Computed values

ferroelectric potassium dihydrogen phosphate | a switching path (energies and Berry phases in r²SCAN+rVV10) | intrinsic ferroelectric switching field Esw 27.5 MV/cm
Zr4NbZn3 [Im-3m, no. 229] | r²SCAN | magnetic moment per atom 0.0 μ_B/atom
PtTe [P-3m1, no. 164] | r²SCAN+rVV10 | crystal density 10.40 g/cc | energy of cohesion 4.61 eV per atom | Fermi-level density of states 0.506 per eV per atom
CaPdAu [Pnma, no. 62] | r²SCAN | V/N 21 A^3/atom
Cr5O12 [R-3, no. 148] | r²SCAN+U, averaged at 300 K | ⟨mh*⟩ 25.90 m0
Nb2CCl2 [P-3m1] | r²SCAN+rVV10 | current spin polarization P (majority minus minority) 0.0 % | rms electron velocity at the Fermi level 4.96 10⁵ m/s | lowest Drude plasma frequency in any crystal direction 0.67 eV | ρ0λ 24.2 10⁻¹⁶ Ω m² | ρ × λ (best axis) 16.7 10⁻¹⁶ Ω m² | resistivity–mean free path product along the least favorable axis 234.3 10⁻¹⁶ Ω m²
Pb5Bi2O4F8 [I4/mmm] | a learned potential, harmonic, on a structure that the potential relaxed and DFT didn't | wavenumber of the lowest-lying q = 0 optical phonon computed with an ML potential (negative for an unstable mode) 25 1/cm | highest Γ-point phonon frequency without LO-TO splitting (machine-learning potential) 492 1/cm | lowest phonon frequency at cell-doubling wavevectors from a machine-learning potential (negative if imaginary) 14 1/cm | frequency of the most unstable phonon mode with a machine-learned interatomic potential (negative, or 0 if all modes are stable) 0 1/cm | maximum phonon frequency (machine-learning potential) 500 1/cm | average phonon frequency from a machine-learning interatomic potential 187 1/cm
CaZnF4 [I41/a] | r²SCAN | frequency shift per unit pressure of the highest Gamma-point phonon 3.86 cm⁻¹ per GPa | −∂ln ω/∂ln V of the highest-frequency phonon at Γ 0.62 | pressure-induced shift rate of the highest-frequency Raman peak 3.86 cm⁻¹ per GPa | minimum Grüneisen parameter of zone-center modes above 50 cm⁻¹ -3.31 | bulk modulus K under hydrostatic loading 77 GPa | highest Γ-point phonon frequency without LO–TO splitting 481 1/cm; vs measured: highest zone-centre phonon = 474 cm⁻¹ (scheelite, single crystal, 300 K, Raman scattering)
ZnB2Se4 [I-4] | HSE06 | calculated minimum vertical gap between the valence and conduction bands 3.25 eV
AgMoO2(AsO4) [Pna21, no. 33] | an independent-particle absorption spectrum (r²SCAN, shifted to HSE06's gap) | refractive-index anisotropy at 589 nm 0.232 | refractive index n (λ = 589 nm) 2.17 | calculated absorption onset relative to the band gap 0.13 eV
PbSn3Se2S2 [Pm] | r²SCAN | highest hole effective mass in any crystal direction 4.57 m0 | splitting between the top two valence bands at the VBM 0.28 eV | minimum CB to CB+1 separation ΔE_min around the CBM 0.60 eV | minimum VB1–VB2 splitting over states near the VBM 0.10 eV | r2SCAN mean in-plane electron effective mass me* 0.18 m0
RbAuTe [Pmma, no. 51] | r²SCAN (remark: without LO-TO splitting) | highest-frequency Γ mode without LO–TO splitting 198 1/cm
TiTcSi4 [P4/mmm, no. 123] | r²SCAN | V/N 13 A^3/atom
lead metaantimonate [P-31m, no. 162] | r²SCAN | compression modulus 106 GPa
Li2MgIn2 [R-3m, no. 166] | r²SCAN, for the best-conducting or the mean polarisation (remark: above a zero of ε1 at 0.74 eV that is too damped to count) | ħω_p of the lowest plasmon (most conductive polarisation or polarisation average) 11.55 eV
KBa3SrBi3 [P6322, no. 182] | r²SCAN+rVV10 | V/N 43 A^3/atom
AuReO4 [Cmcm, no. 63] | r²SCAN | crystal density 7.34 g/cc | E_hull (compound itself excluded from the hull) 51 meV atom⁻¹ | energy of cohesion 4.92 eV per atom
demicheleite-(Br) (BiSBr) [Pnma] | r²SCAN+rVV10 | E_form -0.7 eV per atom; vs measured: formation enthalpy = -168 kJ/mol (give or take 0.02, at 298 K, from decomposition pressures)
K2SnSe3 [P21/c] | r²SCAN+rVV10 | V/N 34 A^3/atom
LuIr2Ge2 [I4/mmm, no. 139] | r²SCAN | V/N 17 A^3/atom
Sr4SbAsO [I4mm] | at 0 K, r²SCAN+rVV10 | largest linear electro-optic coefficient at constant strain 1.61 pm/V | maximum n³r (clamped) 29.8 pm/V | clamped n³r/ε in the optimal direction (ε parallel to the applied field) 2.07 pm/V
Cs2MnSnCl6 [P4/mmm, no. 123] | r²SCAN+rVV10, averaged at 300 K | ⟨mh*⟩ 0.17 m0
PtGaAl [F-43m, no. 216], wavelength: 532, thickness: 10 | PBE, for the best-conducting or the mean polarisation | ħω_p of the lowest plasmon (most conductive polarisation or polarisation average) 15.44 eV
Cs3MgIBr4 [I4/mcm, no. 140] | r²SCAN | V/N 43 A^3/atom
tritin octafluoride [C2/m, no. 12] | r²SCAN | magnetic moment per atom 0.0 μ_B/atom
defect chalcopyrite zinc indium telluride | PBEsol (remark: without LO-TO splitting) | highest-frequency Γ mode without LO–TO splitting 182 1/cm; vs measured: highest zone-centre phonon = 171 cm⁻¹ (far-infrared reflectivity)
Dy4Rh5Bi4 [P-43m, no. 215] | r²SCAN (remark: 4f moments left out) | magnetic moment per atom 0.1 μ_B/atom
La3Ge4Br [P-4m2, no. 115] | r²SCAN+rVV10 | crystal density 6.09 g/cc | E_hull (compound itself excluded from the hull) 56 meV atom⁻¹ | energy of cohesion 4.90 eV per atom | Fermi-level density of states 0.20 per eV per atom
RbSn2F5 [I4/mmm, no. 139] | HSE06 | calculated minimum vertical gap between the valence and conduction bands 4.22 eV
Sr8Al12O21Te2 [P1, no. 1] | r²SCAN | V/N 19 A^3/atom
Cd(NH3)I [R-3m, no. 166] | HSE06+D3 | magnetic moment per atom 0.0 μ_B/atom
CsBi2ClF6 [Amm2, no. 38] | r²SCAN | electronic dielectric constant 3.14